Calculated properties

Q: What does PBEsol give for a (010)-oriented surface of zinc vanadium oxide (ZnVO₃) [Cmcm, orthorhombic] (15.2 Å thick)?
A: The highest spin moment of any atom is 0.773 Bohr magnetons.

Task: estimate the r²SCAN+D3(BJ) result for vanadium tantalum oxide (VTaO₄) [P2₁/c, monoclinic].
Answer: highest spin moment of any atom 1.649 Bohr magnetons

Task: estimate the r²SCAN+rVV10 result for a 2D form of nickel tantalum fluoride (NiTa₂F₁₂) [P1̄, triclinic] (2-layer-thick film).
Answer: highest spin moment of any atom 1.775 Bohr magnetons

Q: What does r²SCAN give for barium manganese sulfide (Ba₂MnS₃) [Pnma, orthorhombic] (remark: not the ground state)?
A: The highest spin moment of any atom is 4.296 Bohr magnetons.
In experiments on it, the ordered moment is 3.38 μB (orthorhombic Pnma, single crystal, for Mn, 4 K, single-crystal neutron diffraction).

Task: estimate the TASK result for a (101̄0)-oriented surface of rubidium lithium chromium iodide (Rb₂LiCrI₆) [P3̄m1, trigonal] (6.8 Å thick).
Answer: highest spin moment of any atom 3.532 Bohr magnetons

Task: estimate the optPBE-vdW result for Mn₂VPO₇ [Cm, monoclinic].
Answer: highest spin moment of any atom 4.342 Bohr magnetons

Q: What does SCAN+rVV10 give for a (112̄0)-oriented surface of ruthenium thallium fluoride (RuTlF₆) [R3̄m, rhombohedral] (7.7 Å thick)?
A: The highest spin moment of any atom is 2.143 Bohr magnetons.

Task: estimate the HSE06 result for O_N in manganese nitride (MnN) [I4/mmm, tetragonal] (1 out of 16).
Answer: highest spin moment of any atom 3.814 Bohr magnetons

Task: estimate the PBEsol+U result for terbium silver telluride (TbAgTe₂) [P4̄2₁m, tetragonal] (remark: not the ground state).
Answer: highest spin moment of any atom 5.920 Bohr magnetons

Q: What does r²SCAN+rVV10 give for strontium vanadium oxide (SrV₃O₇) [Pmmn, orthorhombic]?
A: The highest spin moment of any atom is 0.779 Bohr magnetons.

Task: estimate the r²SCAN+rVV10 result for BaCoS2O8 [C2/m].
Answer: highest spin moment of any atom 2.664 Bohr magnetons

Task: estimate the r²SCAN+rVV10 result for MnSb2S4 [P-1] (remark: not the ground state).
Answer: highest spin moment of any atom 4.451 Bohr magnetons

Task: estimate the PBEsol result for a (110)-oriented surface of LiNbFeSn intermetallic [F4̄3m, cubic] (4.3 Å thick).
Answer: highest spin moment of any atom 1.442 Bohr magnetons

Q: What does PBEsol give for the (100) surface of Cr2MnZnF8 [C2/m] (6.8 Å film) (remark: not the ground state)?
A: The highest spin moment of any atom is 4.214 Bohr magnetons.

Q: What does r²SCAN+rVV10 give for barium chromium oxide (Ba₅Cr₅O₁₄) [P3̄m1, trigonal] (remark: not the ground state)?
A: The highest spin moment of any atom is 2.376 Bohr magnetons.
Experimentally, it has an ordered moment of 0.9 μB (5-layer polytype, for Cr, 5 K, neutron powder diffraction).

Q: What does HSE06 give for the (110) surface of CoPt3 [Pmmm] (4.4 Å film)?
A: The highest spin moment of any atom is 2.542 Bohr magnetons.

Q: What does HSE06 give for barium iron ruthenium oxide (Ba₃FeRuO₈) [R3m, rhombohedral]?
A: The highest spin moment of any atom is 3.471 Bohr magnetons.

Task: estimate the HSE06 result for a (100)-oriented surface of hafnium zirconium chromium nitride (HfZr₂Cr₂N₅) [C2/m, monoclinic] (10.4 Å thick) (remark: doubtful: the result may have an error that comes from the set-up or the analysis).
Answer: highest spin moment of any atom 2.976 Bohr magnetons

Q: What does HSE06 give for Liᵢ⁰ in CsRbTeF₆ [P3, trigonal] (supercell size: 27 atoms) (remark: doubtful)?
A: The highest spin moment of any atom is 0.246 Bohr magnetons.

Q: What does r²SCAN+D3(BJ) give for a sheet of Hf2VSnS8 [P2/m] (1 layer)?
A: The highest spin moment of any atom is 1.079 Bohr magnetons.

Task: estimate the HISS result for vanadium tungsten oxide (V₆WO₁₂) [R3̄, rhombohedral].
Answer: highest spin moment of any atom 1.661 Bohr magnetons

Q: What does PBEsol give for potassium iron selenide (KFeSe₂) [C2/c, monoclinic]?
A: The highest spin moment of any atom is 2.693 Bohr magnetons.
Experimentally, KFeSe2 (C2/c) has an ordered moment of 3 μB (for Fe, moment perpendicular to chain).

Q: What does LDA give for a film with its surfaces parallel to the (001) planes of iron fluoride (FeF₂) (with a thickness of about 10 Å) (remark: not the ground state)?
A: The highest spin moment of any atom is 3.650 Bohr magnetons.

Q: What does rVV10 give for CoFCl [P2₁/m, monoclinic]?
A: The highest spin moment of any atom is 2.550 Bohr magnetons.